Simulation summary

crystal  symmetry  case  method  remark  result  expt.
LaF3  P63/mmc  +2% uniaxial strain along [0001]  HSE06  -  energy at which optical absorption first reaches 10 per micrometre 9.878 eV; reflectivity at 589 nm 5.487 %; 589 nm refractive index 1.612; optical constant k at λ = 589 nm 0.000; 193 nm refractive index 1.711; optical constant k at λ = 193 nm 0.000  unstrained LaF3 (P-3c1): refractive index 1.639 (single crystal, at 325 nm, 300 K)
monoclinic MgPbSn₄Se₆  C2/m  -  r²SCAN  -  energy at which optical absorption first reaches 10 per micrometre 1.349 eV; reflectivity at 589 nm 52.51 %; 589 nm refractive index 4.931; optical constant k at λ = 589 nm 2.521; 193 nm refractive index 1.123; optical constant k at λ = 193 nm 1.505  -
orthorhombic Ga₂Se₃ (gallium(III) selenide)  Pnma  in the unit cell of Sb₂Se₃  rev-vdW-DF2  -  energy at which optical absorption first reaches 10 per micrometre 1.751 eV; reflectivity at 589 nm 33.60 %; 589 nm refractive index 3.568; optical constant k at λ = 589 nm 0.792  unstrained Ga2Se3 (F-43m): refractive index 2.7 (Wemple-DiDomenico fit to the index from reflectance below the gap)
rhombohedral CaSr₂B₆O₁₂  R-3  -  HSE06  -  energy at which optical absorption first reaches 10 per micrometre 8.605 eV; reflectivity at 589 nm 5.198 %; 589 nm refractive index 1.591; optical constant k at λ = 589 nm 0.000; 193 nm refractive index 1.742; optical constant k at λ = 193 nm 0.000  -
Li2HgSiSSe3  Cm  -  r²SCANh  -  energy at which optical absorption first reaches 10 per micrometre 2.962 eV; reflectivity at 589 nm 20.04 %; 589 nm refractive index 2.621; optical constant k at λ = 589 nm 0.000; 193 nm refractive index 2.392; optical constant k at λ = 193 nm 1.315  -
orthorhombic Ga₄PAsSb₂  Amm2  at 1 GPa  TM  doubtful: the cell isn't fully relaxed  energy at which optical absorption first reaches 10 per micrometre 1.757 eV; reflectivity at 589 nm 40.73 %; 589 nm refractive index 4.328; optical constant k at λ = 589 nm 0.905; 193 nm refractive index 0.961; optical constant k at λ = 193 nm 2.559  -
epsilon-molybdenum trioxide  -  -1.5% biaxial strain parallel to (001)  r²SCAN+rVV10  -  energy at which optical absorption first reaches 10 per micrometre 3.348 eV; reflectivity at 589 nm 20.83 %; 589 nm refractive index 2.679; optical constant k at λ = 589 nm 0.000; 193 nm refractive index 1.655; optical constant k at λ = 193 nm 1.374  unstrained MoO3 (Pnma): refractive index 2.3
tetragonal Sr₂Ca₂AsBiO  I4mm  (110) plane strained biaxially by +3%, remaining dimensions unchanged  PBEsol  -  energy at which optical absorption first reaches 10 per micrometre 1.797 eV; reflectivity at 589 nm 36.07 %; 589 nm refractive index 3.764; 193 nm refractive index 1.046; optical constant k at λ = 193 nm 1.718  -
monoclinic HfIn₂MgN₄  P2/m  -  r²SCAN  -  energy at which optical absorption first reaches 10 per micrometre 3.219 eV; reflectivity at 589 nm 23.94 %; optical constant k at λ = 589 nm 0.000; 193 nm refractive index 2.265  -
rhombohedral double perovskite TaBiBa₂O₆  -  at 6 GPa  HSE06  -  energy at which optical absorption first reaches 10 per micrometre 4.233 eV; reflectivity at 589 nm 13.88 %; 589 nm refractive index 2.188; optical constant k at λ = 589 nm 0.000; 193 nm refractive index 2.705; optical constant k at λ = 193 nm 0.929  -
ScY6GaN8  P3m1  on the lattice of ScIn6GaN8  PBEsol  -  energy at which optical absorption first reaches 10 per micrometre 3.137 eV; reflectivity at 589 nm 24.61 %; 589 nm refractive index 2.969; optical constant k at λ = 589 nm 0.037; 193 nm refractive index 2.125; optical constant k at λ = 193 nm 1.940  -
trigonal Zn₅HgS₅Se  P3m1  -  M11  -  energy at which optical absorption first reaches 10 per micrometre 6.856 eV; reflectivity at 589 nm 10.62 %; 589 nm refractive index 1.967; optical constant k at λ = 589 nm 0.000; 193 nm refractive index 2.298; optical constant k at λ = 193 nm 0.000  -
trigonal Zn₈S₅Se₂Te  P3m1  -1.5% biaxial strain parallel to (0001)  PBEsol  -  energy at which optical absorption first reaches 10 per micrometre 3.045 eV; reflectivity at 589 nm 24.54 %; 589 nm refractive index 2.958; optical constant k at λ = 589 nm 0.118; 193 nm refractive index 1.974; optical constant k at λ = 193 nm 2.343  -
tetragonal SbOBr (antimony oxybromide)  P4/nmm  -  HSE06+D3  -  energy at which optical absorption first reaches 10 per micrometre 3.861 eV; reflectivity at 589 nm 19.60 %; 589 nm refractive index 2.589; optical constant k at λ = 589 nm 0.000; 193 nm refractive index 2.296; optical constant k at λ = 193 nm 2.315  -
monoclinic B₈N₂AsP₃Sb₂  C2  -  evGW0@PBEsol  -  energy at which optical absorption first reaches 10 per micrometre 3.224 eV; reflectivity at 589 nm 29.39 %; 589 nm refractive index 3.368; optical constant k at λ = 589 nm 0.001; 193 nm refractive index 2.896; optical constant k at λ = 193 nm 2.925  -
AgH4WNS4  I-4  -  r²SCAN+D3(BJ)  -  energy at which optical absorption first reaches 10 per micrometre 2.172 eV; reflectivity at 589 nm 30.29 %; 589 nm refractive index 3.433; optical constant k at λ = 589 nm 0.212; 193 nm refractive index 1.820; optical constant k at λ = 193 nm 1.133  -